First-principles data

Q: What does vdW-DF3-opt1 give for NbMo2Te6 in P-6m2?
A: The volume is 26.6 Å3/atom.

Task: estimate the r²SCAN result for V₂La₂C₃ in C2/m, #12.
Answer: volume 16.0 Å3/atom

Task: estimate the PET-MAD-S 1.6 (machine-learned potential) result for TiSrH₄ in R3̄m, #166 (at 8 GPa).
Answer: volume 9.6 Å3/atom

Q: What does DFT-LDA give for Zn₂SnPbTe₄ in P3m1, #156?
A: The volume is 33.2 Å3/atom.

Task: estimate the BLYP+D3 result for SnMgNa₂S₄ in I4̄2m, #121.
Answer: volume 23.3 Å3/atom

Task: estimate the GGA-PBEsol result for Ga₂AgPt₃ in P4/mmm, #123.
Answer: volume 14.9 Å3/atom

Q: What does r²SCAN+rVV10 give for GaRuMnNb in F4̄3m, #216 (-4.5% biaxial strain in the (001) plane)?
A: The volume is 14.6 Å3/atom.

Task: estimate the GGA-PBEsol result for Ga₂CdO₄ spinel (at 4 GPa).
Answer: volume 11.3 Å3/atom

Q: What does PET-OMat-S (machine-learned potential) give for InPtMnTi in F4̄3m, #216?
A: The volume is 15.5 Å3/atom.

Task: estimate the HSE result for GaCd₂CuS₄ in I4̄2m, #121 (-1.5% uniaxial strain along [001]).
Answer: volume 22.1 Å3/atom

Task: estimate the rVV10 result for WTiSe₄ in P2/m, #10.
Answer: volume 21.8 Å3/atom

Task: estimate the GGA-PBEsol result for Ca3ScAu4 in P4/mmm.
Answer: volume 21.7 Å3/atom

Q: What does PET-OMat-S (machine-learned potential) give for La4RhAg3 in Pmm2 (-2.25% biaxial strain in the (100) plane)?
A: The volume is 27.5 Å3/atom.

Task: estimate the GGA-PBEsol result for CuMo₂Ti in P4mm, #99.
Answer: volume 14.5 Å3/atom

Q: What does r²SCAN give for PtRu₂Zr₃ in P4/mmm, #123?
A: The volume is 17.8 Å3/atom.

Q: What does HSE give for ramsdellite TiO2 in Pnma (-1% biaxial strain in the (100) plane)?
A: The volume is 11.2 Å3/atom.
When unstrained TiO2 (Pnma) is measured, the volume is 11.43 Å³/atom (diffraction).

Task: estimate the MACE-MPA-0+D3(BJ) (machine-learned potential) result for CaSi₂O₅ in Cmcm, #63.
Answer: volume 12.7 Å3/atom
As measured, CaSi2O5 (C2/c) has a volume of 10.00 Å³/atom (diffraction).

Q: What does WC give for Zn₃Mg₂S₂Se₃ in Imm2, #44?
A: The volume is 23.0 Å3/atom.

Task: estimate the GGA-PBEsol result for VZr₂Si₂ in P4/mbm, #127.
Answer: volume 16.6 Å3/atom

Task: estimate the BEEF-vdW result for AlNi₁₂Si₃ in P4/mmm, #123.
Answer: volume 11.0 Å3/atom

Task: estimate the EAM (force field) result for Pd₇Co₂ in P3̄1m, #162.
Answer: volume 14.1 Å3/atom

Q: What does GGA-PBEsol give for Au₂V in Cmcm, #63?
A: The volume is 16.2 Å3/atom.
Measurements on it find a volume of 15.93 Å³/atom (diffraction).

Q: What does DFT-LDA give for SbSBr in P3m1, #156?
A: The volume is 26.2 Å3/atom.
As measured, SbSBr (Pnma) has a volume of 26.01 Å³/atom (diffraction).

Task: estimate the r²SCAN result for AuCdF₅ in P1̄, #2 (-2.25% biaxial strain in the (001) plane).
Answer: volume 15.7 Å3/atom

Q: What does HSE03 give for Al₃CuIr₄ in Pmmm, #47?
A: The volume is 13.2 Å3/atom.

Task: estimate the PET-OMat-S (machine-learned potential) result for Cd4ZnHgSe5Te in Cm (+1.5% uniaxial strain along [001]).
Answer: volume 30.1 Å3/atom

Task: estimate the r²SCAN result for In2MnZnF6 in Fm-3m (-2% uniaxial strain along [110]).
Answer: volume 14.5 Å3/atom

Q: What does PET-MAD-S 1.6 (machine-learned potential) give for BaAs in P6̄m2, #187?
A: The volume is 36.0 Å3/atom.

Q: What does CHGNet 0.3.0 (machine-learned potential) give for USSe in Pnma, #62 (+1% uniaxial strain along [100])?
A: The volume is 21.7 Å3/atom.

Task: estimate the GGA-PBEsol result for Mo3Sb7 in Im-3m (+2% uniaxial strain along [001]).
Answer: volume 21.9 Å3/atom

Task: estimate the GGA-PBEsol result for MoCl3 in Pm-3m (at 1.5 GPa).
Answer: volume 25.8 Å3/atom
In the lab, MoCl3 (C2/c) at ambient pressure shows a volume of 22.32 Å³/atom (diffraction).

Q: What does GGA-PBEsol give for ilmenite-type VCuO₃ in R3̄, #148 (+3% uniaxial strain along [0001])?
A: The volume is 9.9 Å3/atom.